Computed values

monoclinic In5GaAs2Sb4 in C2, monoclinic by WC -> calculated electronic band gap 0.0 eV
triclinic MgHgSi2As3P in P1, triclinic by HISS -> calculated electronic band gap 2.2 eV
rhombohedral Mg2Zn3S2Te3 in R3m, rhombohedral by PBEsol -> single-crystal elastic constant C13 31.17 GPa, single-crystal elastic constant C33 92.82 GPa, single-crystal elastic constant C44 13.78 GPa, Voigt-Reuss-Hill Poisson ratio ν_VRH 0.333, aggregate compressional wave velocity V_P 4.128 km/s, isotropic aggregate V_S 2.066 km/s
cubic HfTaF6 in Fm-3m, cubic by RPA@r²SCAN (remark: doubtful: a missing or small moment may come from starting with too little spin, or none) -> formation energy -2.8 eV atom⁻¹
tetragonal Cu3Sc3SiSe8 in P-4, tetragonal, -3.6% biaxial strain in the (001) plane by r2SCAN -> average volume per atom 24 Å3/atom
orthorhombic Cd2PtO4 in Pbam, orthorhombic by r2SCAN -> average volume per atom 12 Å3/atom
orthorhombic silver phosphide in Pmmn, orthorhombic by PBEsol -> average volume per atom 16 Å3/atom
tetragonal Hf5Mg in P4/mmm, tetragonal by TM -> average volume per atom 22 Å3/atom
cubic mercuric fluoride in Fm-3m, cubic by r2SCAN -> density 9.207 g/cm³, mean nearest-neighbor separation 2.409 Å, a 5.563 Å, Hg–neighbour distance averaged over the 8 closest atoms 2.409 Å [observed: a = 5.537 Å (fluorite, 298 K)]
Ca2AgCd in P4/mmm, on the lattice of Ca2AgIn by LDA -> near-Fermi-level density of states (DOS, window half-width ≈ 0.2 eV) 0.747 states/eV per atom, average v_F 5.296 10⁵ m/s
beta-beryllium oxide, -1.2% biaxial strain in the (100) plane by PBEsol+D3(BJ) -> average volume per atom 7 Å3/atom [observed: unstrained BeO (P42/mnm): volume 6.97 Å³/atom (diffraction)]
rhombohedral NbCo3Si4 in R3, rhombohedral by PET-OMat-S (machine-learned potential) -> formation energy -0.3 eV atom⁻¹
PbHg3ZnS5 in R3m by MACE-MPA-0 (machine-learned potential) (remark: without LO-TO splitting) -> highest optical phonon frequency at Γ 286 cm-1
Heusler TiPd2Sn by TPSS -> near-Fermi-level density of states (DOS, window half-width ≈ 0.2 eV) 0.605 states/eV per atom, average v_F 3.463 10⁵ m/s
Si2SnGe in Cc, -2% uniaxial strain along [001] by LDA -> calculated electronic band gap 0.3 eV
hexagonal Hf2GeN in P63/mmc, hexagonal by WC -> near-Fermi-level density of states (DOS, window half-width ≈ 0.2 eV) 0.356 states/eV per atom
La6SnPbO4 in Cmmm by revTPSS (remark: doubtful: it includes the strain energy of another functional's geometry) -> formation energy -2.2 eV atom⁻¹
tetragonal PtRh2 in I4/mmm, tetragonal by PET-MAD-S 1.6 (machine-learned potential) -> average volume per atom 14 Å3/atom
monoclinic NiSc2S4 in C2/m, monoclinic by rVV10 (remark: not the ground state; doubtful) -> m_e* 4.51 m0
cubic MnRuCoAl in F-43m, cubic by PET-OMat-S (machine-learned potential) (remark: without LO-TO splitting) -> highest optical phonon frequency at Γ 341 cm-1
tetragonal magnesium orthosilicate in I-42d, tetragonal by PBEsol -> static ε_r 9 [observed: Mg2SiO4 (forsterite, orthorhombic, Pnma): static permittivity 6.2]
MgCd2BeTe4 in Pm by PBEsol (remark: without LO-TO splitting) -> highest optical phonon frequency at Γ 428 cm-1
NbB4 in Immm by HSE06 -> formation energy -0.1 eV atom⁻¹
α-gallium oxide in R-3c, rhombohedral, +2% biaxial strain in the (10-10) plane by HSE06+BSE -> refractive index at 589 nm including excitonic effects 2.064 [observed: Ga2O3 (R-3c): refractive index 2.01 (film, 269 nm, at 633 nm, spectroscopic ellipsometry)]
monoclinic Mg2ZnCdTe4 in Pm, monoclinic, +2.4% biaxial strain in the (001) plane, other dimensions held by B1WC -> calculated direct gap E_g,dir 2.121 eV
orthorhombic Au3Ga2B in Pmm2, orthorhombic by r²SCAN+SOC (remark: doubtful: it includes the strain energy of another functional's geometry) -> formation energy 0.2 eV atom⁻¹
trigonal Mg2Hg3Zn3S8 in P3m1, trigonal by HSE06 -> calculated electronic band gap 1.4 eV
LaAuAs in P63/mmc by HSE06 -> formation energy -1.1 eV atom⁻¹
tetragonal Ca3SnTe4 in I-42m, tetragonal by r2SCAN -> lowest optical phonon frequency at Γ (imaginary shown as negative) 32.09 cm-1
orthorhombic Ba2Zn4Bi3P in C222, orthorhombic by WC (remark: doubtful) -> near-Fermi-level density of states (DOS, window half-width ≈ 0.2 eV) 0.252 states/eV per atom
C15 TaV2 in Fd-3m by HISS -> average volume per atom 15 Å3/atom [observed: volume 15.29 Å³/atom (diffraction)]
HfTiMo2 in P4/mmm by PBEsol -> average volume per atom 17 Å3/atom